DFT results

At the hybrid DFT (HSE06) level, AlPO4 in C2 shows an optical dielectric constant of 2.00, a refractive index of 1.41, a refractive index anisotropy (Δn) of 0.008, an optical reflectivity at photon energies below Eg of 0.029 and an electronic contribution to the polarizability of 5.77 Å³ per formula unit. As measured, AlPO4 (P3221) has an electronic permittivity of 2.35 (along c, optical value quoted from Weber's handbook). As measured, AlPO4 (berlinite, P3121) has a refractive index of 1.524 (at 589 nm).
At the hybrid DFT (HSE06) level, Ba3B6O11F2 in P2_1 shows an optical dielectric constant of 2.68, a refractive index of 1.64, a refractive index anisotropy (Δn) of 0.047, an optical reflectivity at photon energies below Eg of 0.058 and an electronic contribution to the polarizability of 22.8 Å³ per formula unit.
At the hybrid DFT (HSE06) level, Ba4LaIr3O12 in C2/m shows an optical dielectric constant of 5.95, a refractive index of 2.44, a refractive index anisotropy (Δn) of 0.766, an optical reflectivity at photon energies below Eg of 0.175 and an electronic contribution to the polarizability of 45.6 Å³ per formula unit.
According to hybrid DFT (HSE06), I-WCu2Se4 has an optical dielectric constant of 6.67, a refractive index of 2.58, a refractive index anisotropy (Δn) of 0.311, an optical reflectivity at photon energies below Eg of 0.195 and an electronic contribution to the polarizability of 25.7 Å³ per formula unit.
According to hybrid DFT (HSE06), V6Ca10O25 in P-6 has an optical dielectric constant of 3.21, a refractive index of 1.79, a refractive index anisotropy (Δn) of 0.015, an optical reflectivity at photon energies below Eg of 0.080 and an electronic contribution to the polarizability of 59.5 Å³ per formula unit.
At the hybrid DFT (HSE06) level, ZnBeTe2 in Pmn21 shows an optical dielectric constant of 7.03, a refractive index of 2.65, a refractive index anisotropy (Δn) of 0.027, an optical reflectivity at photon energies below Eg of 0.205 and an electronic contribution to the polarizability of 16.1 Å³ per formula unit.
At the hybrid DFT (HSE06) level, NH4LiPO3F in P2_1/c shows an optical dielectric constant of 2.28, a refractive index of 1.51, a refractive index anisotropy (Δn) of 0.034, an optical reflectivity at photon energies below Eg of 0.041 and an electronic contribution to the polarizability of 6.78 Å³ per formula unit.
According to DFT (r2SCAN), MgCN2 in R-3m has an optical dielectric constant of 3.21, an ionic dielectric constant of 4.87, a refractive index of 1.79, a refractive index anisotropy (Δn) of 0.505, an optical reflectivity at photon energies below Eg of 0.080 and an electronic contribution to the polarizability of 4.40 Å³ per formula unit.
At the hybrid DFT (HSE06) level, CrGeSbO6 in P4_2nm shows an optical dielectric constant of 4.24, a refractive index of 2.06, a refractive index anisotropy (Δn) of 0.130, an optical reflectivity at photon energies below Eg of 0.120 and an electronic contribution to the polarizability of 11.5 Å³ per formula unit.
At the r2SCAN+U and HSE06 level, WYO4 in C2 shows an optical dielectric constant of 5.98, an ionic dielectric constant of 15.8, a refractive index of 2.45, a refractive index anisotropy (Δn) of 0.355, an optical reflectivity at photon energies below Eg of 0.176 and an electronic contribution to the polarizability of 10.9 Å³ per formula unit.
At the r2SCAN and r2SCAN+rVV10 level, BaSrMgP2 in Cmc21 shows an optical dielectric constant of 7.21, an ionic dielectric constant of 7.57, a refractive index of 2.69, a refractive index anisotropy (Δn) of 0.028, an optical reflectivity at photon energies below Eg of 0.209 and an electronic contribution to the polarizability of 22.8 Å³ per formula unit.
At the hybrid DFT (HSE06) level, Mo2Cs3I9 in P6_3/mmc shows an optical dielectric constant of 4.06, a refractive index of 2.01, a refractive index anisotropy (Δn) of 0.062, an optical reflectivity at photon energies below Eg of 0.113 and an electronic contribution to the polarizability of 70.1 Å³ per formula unit.
According to hybrid DFT (HSE06), GaIrSe3 in Pnma has an optical dielectric constant of 7.66, a refractive index of 2.77, a refractive index anisotropy (Δn) of 0.454, an optical reflectivity at photon energies below Eg of 0.220 and an electronic contribution to the polarizability of 20.2 Å³ per formula unit.
According to hybrid DFT (HSE06), HgNH2Cl in Pmma has an optical dielectric constant of 3.44, a refractive index of 1.86, a refractive index anisotropy (Δn) of 0.162, an optical reflectivity at photon energies below Eg of 0.090 and an electronic contribution to the polarizability of 8.00 Å³ per formula unit.
At the hybrid DFT (HSE06) level, Mo2CaO4 in Fd-3m shows an optical dielectric constant of 4.43, a refractive index of 2.10, a refractive index anisotropy (Δn) of 0.000, an optical reflectivity at photon energies below Eg of 0.126 and an electronic contribution to the polarizability of 12.2 Å³ per formula unit.
At the r2SCAN+rVV10 and HSE06 level, CuC6H8O4·2H2O in P-1 shows an optical dielectric constant of 2.61, an ionic dielectric constant of 1.18, a refractive index of 1.61, a refractive index anisotropy (Δn) of 0.168, an optical reflectivity at photon energies below Eg of 0.055 and an electronic contribution to the polarizability of 16.4 Å³ per formula unit.
According to hybrid DFT (HSE06), alpha-VAgO3 has an optical dielectric constant of 4.32, a refractive index of 2.08, a refractive index anisotropy (Δn) of 0.176, an optical reflectivity at photon energies below Eg of 0.123 and an electronic contribution to the polarizability of 9.05 Å³ per formula unit.
According to DFT (r2SCAN), ScY2N3 in P-3m1 has an optical dielectric constant of 9.93, an ionic dielectric constant of 59.4, a refractive index of 3.15, a refractive index anisotropy (Δn) of 0.021, an optical reflectivity at photon energies below Eg of 0.269 and an electronic contribution to the polarizability of 14.5 Å³ per formula unit.
According to hybrid DFT (HSE06), Rb2S2O3·H2O in C2/m has an optical dielectric constant of 2.54, a refractive index of 1.59, a refractive index anisotropy (Δn) of 0.082, an optical reflectivity at photon energies below Eg of 0.053 and an electronic contribution to the polarizability of 13.4 Å³ per formula unit.
According to hybrid DFT (HSE06), LaMg3As3 in P63/mmc has an optical dielectric constant of 8.82, a refractive index of 2.97, a refractive index anisotropy (Δn) of 0.066, an optical reflectivity at photon energies below Eg of 0.246 and an electronic contribution to the polarizability of 30.5 Å³ per formula unit.
According to hybrid DFT (HSE06), LiMgAl3H12 in P21/c has an optical dielectric constant of 2.79, a refractive index of 1.67, a refractive index anisotropy (Δn) of 0.006, an optical reflectivity at photon energies below Eg of 0.063 and an electronic contribution to the polarizability of 18.6 Å³ per formula unit.
According to DFT (r2SCAN), SnTiO4 in I-4m2 has an optical dielectric constant of 4.83, an ionic dielectric constant of 48.1, a refractive index of 2.20, a refractive index anisotropy (Δn) of 0.060, an optical reflectivity at photon energies below Eg of 0.140 and an electronic contribution to the polarizability of 10.1 Å³ per formula unit.
According to DFT (r2SCAN), RhGaS3 in Pnma has an optical dielectric constant of 7.73, an ionic dielectric constant of 1.90, a refractive index of 2.78, a refractive index anisotropy (Δn) of 0.537, an optical reflectivity at photon energies below Eg of 0.222 and an electronic contribution to the polarizability of 17.3 Å³ per formula unit.
At the hybrid DFT (HSE06) level, ZnLi2GeO4 in Pmn2_1 shows an optical dielectric constant of 2.96, a refractive index of 1.72, a refractive index anisotropy (Δn) of 0.071, an optical reflectivity at photon energies below Eg of 0.070 and an electronic contribution to the polarizability of 8.08 Å³ per formula unit.